Computed values

[LDA] cubic GaRhNbLi (F-43m, #216): average volume per atom = 14 A^3/atom
[r²SCAN] orthorhombic Au4Rb4Se2TeS (Imm2, #44): average volume per atom = 34 A^3/atom
[LDA] hexagonal ZnPt3 (P-6m2, #187): average volume per atom = 14 A^3/atom; vs observed: ZnPt3 (Pm-3m): volume = 14.75 Å³/atom (diffraction)
[PET-MAD-S 1.6 (machine-learned potential)] B1 TiC, +2% uniaxial strain along [111]: average volume per atom = 10 A^3/atom; vs observed: unstrained TiC (Fm-3m): volume = 10.13 Å³/atom (diffraction)
[OFR2] monoclinic BiIn6SbTe4 (C2/m, #12): average volume per atom = 29 A^3/atom
[r²SCAN] AgCuIn2Te4 (I-4), at 3 GPa: average volume per atom = 30 A^3/atom
[LAK] cubic AgAuNi2 (Fm-3m, #225): average volume per atom = 15 A^3/atom
[PBEsol+U] rhombohedral HfZnLa2O6 (R-3, #148): average volume per atom = 13 A^3/atom
[BEEF-vdW] trigonal AlGa2AsSb2 (P3m1, #156), +0.75% uniaxial strain along [0001]: average volume per atom = 29 A^3/atom
[Hartree-Fock] monoclinic Ga2S2Se (Cc, #9), -1% biaxial strain in the (001) plane: average volume per atom = 25 A^3/atom
[LDA] monoclinic InAgTe2 (C2/m, #12): average volume per atom = 26 A^3/atom; vs observed: InAgTe2 (I-42d): volume = 33.02 Å³/atom (diffraction)
[PET-OMat-S (machine-learned potential)] AgTaSe3 (Cmcm): average volume per atom = 22 A^3/atom